crystal, symmetry, system, functional, remark, result, expt.
Al₂BP₃, P3m1, "+3% strain along the [0001] axis, no transverse cell relaxation", DFT-r2SCAN, -, energy difference ΔE with respect to the unstrained lattice 11.68 meV/atom; stress along the uniaxial loading direction (positive for tension) 6.987 GPa, -
Ba₂F₈Sn, C2/m, -, PET-MAD-S 1.6 (machine-learned potential), -, mean atomic volume 18.4 Å^3/atom, -
BaInPtZn, R3m, -, PET-OMAD-S (machine-learned potential), -, elastic stiffness constant C44 10.90 GPa; Poisson's ratio from the Hill-averaged bulk and shear moduli 0.371; polycrystalline P-wave velocity 2.922 km/s; transverse sound velocity vt of the polycrystalline aggregate 1.322 km/s; Debye temperature from elastic constants 150.3 K, -
HfIrRhSn, F4̄3m, -, DFT-r2SCAN, -, mean atomic volume 17.0 Å^3/atom, -
Mg6AuGa, I4/mmm, -, HSEsol, -, electronic DOS in a window of about ±0.2 eV centered on the Fermi energy 0.305 states/eV per atom, -
Tl2PtBr5F, I4mm, -, DFT-HSE06, -, computed min. direct gap 2.319 eV, -
Co₄MnSc, F4̄3m, fixed YMnCo₄ cell, OFR2, -, net spin moment 1.58 μ_B/atom, -
TeY, P4/nmm, fixed ScTe cell, DFT-r2SCAN, -, resistivity ρ at 300 K 28.6 μΩ cm, -
wurtzite ZnTe, P63mc, -, DSH, -, computed bandgap 2.53 eV, "ZnTe (P63mc): band gap = 2.3 eV (nanostructure, micro-photoluminescence of single nanowires at room temperature)"
KAgC2, P4/mmm, -, DFT-PBEsol, -, mean atomic volume 23.5 Å^3/atom, -
AlCu₂Ta, P4/mmm, fixed TaRh₂Al cell, DFT-r2SCAN, -, frequency of the lowest Γ-point optical mode (negative values denote imaginary frequencies) 124.3 cm^-1, -
K₂Na₂O₄Sn, C2/m, fixed K₂Na₂PbO₄ cell, DFT-r2SCAN, -, computed min. direct gap 1.723 eV, -
tetragonal YC2, I4/mmm, -1% biaxial strain in the (001) plane, PET-OMat-S (machine-learned potential), -, frequency of the lowest Γ-point optical mode (negative values denote imaginary frequencies) 330.8 cm^-1, -
HfN₄ScTi₂, P2/m, -, DFT-PBEsol, -, electronic DOS in a window of about ±0.2 eV centered on the Fermi energy 0.349 states/eV per atom; arithmetic mean of the Voigt and Reuss shear moduli 185.1 GPa; Young's modulus E in the Hill approximation 451.7 GPa; Poisson's ratio from the Hill-averaged bulk and shear moduli 0.220; polycrystalline P-wave velocity 8.235 km/s; transverse sound velocity vt of the polycrystalline aggregate 4.934 km/s, -
Gd₃OTi, P4̄m2, -, DFT-PBEsol, doubtful, mean atomic volume 21.4 Å^3/atom, -
Ag₂BaMgO₈V₂, P3̄, -, DFT-HSE06, -, frequency of the lowest Γ-point optical mode (negative values denote imaginary frequencies) 41.61 cm^-1, -
BiLaNa₂S₂Te₂, P2/m, -, DD-r²SCANH, -, computed bandgap 2.56 eV, -
ordered In₀.₂Ga₀.₈Sb, I4̄, -, HISS+SOC, -, computed min. direct gap 0.680 eV, -
GaMg₂, P4/nmm, -, LAK, -, mean atomic volume 20.8 Å^3/atom, GaMg2 (P-62c): volume = 20.15 Å³/atom (diffraction)
Cd3HgZn2Se6, P3m1, -, Stillinger-Weber (force field), -, incompressibility 57 GPa, -
AlGaSSe₂TeZn, P1, -, DFT-r2SCAN, -, mean atomic volume 25.1 Å^3/atom, -
Au₂CaGa₂Sr, P3̄m1, -, DFT-HSE06, without LO-TO splitting, highest optical phonon frequency at Γ 205 cm^-1, -
Sc₃Zr, Pm3̄m, -, DFT-PBEsol, -, resistivity ρ at 300 K 81.9 μΩ cm, -
C₄La₄OS₃, Cm, -, DFT-r2SCAN, -, directionally averaged hole effective mass (harmonic mean) 2.510 m_0; highest Γ-point phonon frequency of the simulation cell 1903 cm^-1, -
Sb₃Sc₄Se, Pm3̄m, -, BEEF-vdW, -, formation energy from the elements -1.06 eV atom⁻¹, -
CaIn₂Mg₆, P4/mmm, -, DFT-r2SCAN, -, mean atomic volume 24.9 Å^3/atom, -
α-Ti, P63/mmc, "+2.4% biaxial strain in the (10-10) plane, other dimensions held", EAM (force field), without LO-TO splitting, highest optical phonon frequency at Γ 284 cm^-1, -
LaNa₂S₃ScSe, Pm, -, AM05, doubtful, conduction-band effective mass 0.66 m_0, -
Zr2Se, P-3m1, -, DFT (LDA), without LO-TO splitting, highest optical phonon frequency at Γ 246 cm^-1, -
Ge₂Ti₂VZr, P4̄m2, -0.5% (001) biaxial strain, HSEsol, -, electronic DOS in a window of about ±0.2 eV centered on the Fermi energy 0.631 states/eV per atom, -
RhRu, P4/mmm, -, rSCAN, doubtful: it includes the strain energy of another functional's geometry, ΔE_mix vs. Fm3̄m Rh and Fm3̄m Ru 6.009 meV/atom, -
Mg₃NbO₈Sb, R3m, -, DFT-r2SCAN, -, formation energy from the elements -2.51 eV atom⁻¹, -